DFT results

[HSE06@PBE] orthorhombic Al5NP4 (space group Imm2, no. 44): theoretical band gap = 1.32 eV
[DFT-PBEsol] trigonal Cd6Se5Te (space group P3m1, no. 156), neutral selenium vacancy (VSe) (site 2 of 5), calculated in a cell of 36 atoms: theoretical gap between filled and empty levels = 0.080 eV
[r²SCAN+rVV10] gallium(III) phosphide(110), 7.8-Å-thick slab: theoretical smallest direct gap = 2.098 eV; vs experiment: bulk GaP (F-43m): smallest direct gap = 2.78 eV (E0 end point of the alloy series)
[LAK] rhombohedral nickel monoxide (space group R-3m, no. 166), neutral nickel vacancy (VNi), calculated in a cell of 28 atoms: net spin moment of the cell = 0.000 μB, largest spin moment on one atom = 1.616 μB
[DFT-HSE06] InN (space group F-43m): theoretical smallest direct gap = 0.543 eV; vs experiment: band gap = 0.61 eV (zincblende, direct)
[DFT-HSE06] delafossite LaCuO2 (space group R-3m), (11-20) surface, 5.7 Å film: theoretical smallest direct gap = 3.049 eV
[PBE+D3(BJ)] MgSnSTe (space group R3m), Se substituting for S, 1 in 13: theoretical gap between filled and empty levels = 0.124 eV
[CHGNet 0.3.0+D3(BJ) (machine-learned potential)] rhombohedral cadmium(II) chloride (space group R-3m, no. 166): volume = 25.9 Å³ per atom; vs experiment: volume = 24.94 Å³/atom (diffraction)